When cervantite (antimony(III,V) oxide) is calculated with r2SCAN, the ΔEf is -1.50 eV per atom. When it is measured, the formation enthalpy is -907.5 kJ/mol for Sb2O4 (cervantite, 298.15 K).

When CaMnGe (space group P4/nmm) is calculated with r2SCAN, the ΔEf is -0.62 eV per atom.

We ran r2SCAN on GaPtHf (space group P-62c) and found that its ΔEf is -1.04 eV per atom.

When Pd7Mn3 (space group C2/m) is calculated with r2SCAN, the ΔEf is -0.41 eV per atom.

We ran r2SCAN on AlFe8 (space group I4/mmm) and found that its ΔEf is -0.06 eV per atom.

When Th2C (space group R-3m) (NM calculation) is calculated with r2SCAN, the ΔEf is -0.26 eV per atom.

We ran HSE06 on ScLaGe2O7 (space group C2) and found that its ΔEf is -2.67 eV per atom.

We ran r2SCAN on iron trigallide (space group P4_2/mnm) and found that its ΔEf is -0.10 eV per atom. When FeGa3 (P42/mnm) is measured, the formation enthalpy is -0.257 eV/atom (powder, 298 K, direct synthesis calorimetry).